Computed values

Formula	Symmetry	Case	Theory	Remark	Result	measured
BeLi₂I₄(213) surface	I4̄2m, no. 121	-	r2SCAN+rVV10	-	surface formation energy 0.26 J m-2	-
Mn₄BaKP₄	Cmmm, no. 65	-	r2SCAN	-	net magnetic moment μ 0.00 μB per atom	-
Ni₁₇Zr₂	P6₃/mmc, no. 194	-	r2SCAN	-	rigidity modulus 85 GPa; Young's modulus E 225 GPa	-
SnCaSr	Pnma, no. 62	-	r2SCAN	-	formation enthalpy -0.81 eV atom⁻¹	-
Zn₃SeS₂(010) surface	Cc, no. 9	-	r2SCAN+rVV10	-	surface formation energy 0.61 J m-2	-
Al₂AgNaSe₄	I4̄, no. 82	-	r2SCAN	-	mass per unit volume 4.08 g cm⁻³; energy relative to the most stable decomposition products 12 meV per atom; E_coh per atom 3.63 eV atom⁻¹	-
Al₂Te₂Se	Imm2, no. 44	-	r2SCAN+rVV10	-	formation enthalpy -0.67 eV atom⁻¹	-
PdMnO₄	P2/m, no. 10	-	r2SCAN+U	-	calculated direct band gap 0.46 eV	-
AlInCu₂Se₂S₂	P1, no. 1	-	r2SCAN	-	volume 21.3 Å³ per atom	-
NaCu3Ni4O12	Im-3	(100) surface	r2SCAN	-	surface formation energy 1.73 J m-2	-
rhombohedral Al₄C₃	R3̄m, no. 166	-	r2SCANh	-	volume 11.4 Å³ per atom	volume = 11.42 Å³/atom (diffraction)
Ga₂Mn(111) surface	P1̄, no. 2	-	r2SCAN	-	workfunction 4.52 eV	-
ZnBaO₂	P3₁21, no. 152	-	r2SCAN	-	formation enthalpy -2.26 eV atom⁻¹	-
CoNiAs4	P2/m	-	PBEsol+DMFT at 600 K with a fixed double counting, paramagnetic	-	DMFT bandgap Eg in the PM phase 0.0 eV; mass enhancement m*/m from DFT+DMFT 1.12; electronic specific heat coefficient γ per formula unit from dynamical mean-field theory 3.9 mJ/(mol K²); DMFT local moment μ_loc (instantaneous) 1.339 μB; long-time local moment from DMFT 0.07 μB	-
chalcopyrite SnCdP₂(102) surface	-	-	r2SCAN	-	surface formation energy 0.73 J m-2	-
ScHo₃O₆	R3̄, no. 148	-	r2SCAN	4f levels left out	calculated bandgap 5.07 eV	-
Fe₃Si₂	R3̄m, no. 166	-	r2SCAN	-	rigidity modulus 95 GPa; Young's modulus E 236 GPa	-
MgAl2GeN4	I-42m	-	r2SCAN	-	formation enthalpy -1.15 eV atom⁻¹	-
ZrHf₂N₄	Pnma, no. 62	-	r2SCAN+rVV10	-	calculated bandgap 0.08 eV	-
Nd2Zr3O8Cl2	Pbcn	-	HSE06	4f levels left out	calculated bandgap 5.79 eV	-
Fe3Pd5	Cmmm	-	r2SCAN	-	largest atomic magnetic moment 3.43 μB; saturation magnetisation μ_0M_s 1.20 T; unsigned degree of spin polarisation at EF 56 %; energy of the lowest non-ferromagnetic order relative to the ferromagnetic state 25 meV per magnetic atom	-
InGdO₃(213̄0) surface	P6₃cm, no. 185	-	r2SCAN	-	surface formation energy 1.12 J m-2	-
RhFeCa₃O₆	R3̄c, no. 167	-	HSE06	-	volume 11.8 Å³ per atom	volume = 11.94 Å³/atom (diffraction)
α-CrSr₂O₄	-	-	r2SCAN	-	net magnetic moment μ 0.00 μB per atom	-
MgSiAsP	I2₁2₁2₁, no. 24	-	r2SCAN	-	formation enthalpy -0.47 eV atom⁻¹	-
CaCo2Ge2	I4/mmm	-	r2SCAN	-	formation enthalpy -0.41 eV atom⁻¹	-
V₃O₁₀As	P4̄m2, no. 115	-	r2SCAN+U	-	net magnetic moment μ 0.00 μB per atom	-
Ti3InC2	P63/mmc	-	r2SCAN	-	rigidity modulus 122 GPa; Young's modulus E 292 GPa	-
TaSe	R-3m	-	r2SCAN+rVV10	-	formation enthalpy -0.69 eV atom⁻¹	-
Ta₃SiTe₆(010) surface	Pnma, no. 62	-	r2SCAN+rVV10	-	workfunction 4.81 eV	-
α-MgSO₄(011) surface	-	-	r2SCAN	-	surface formation energy 0.62 J m-2	-
Mn₃Li₂Si₂O₈	P1, no. 1	-	r2SCAN+U	-	volume 12.4 Å³ per atom	-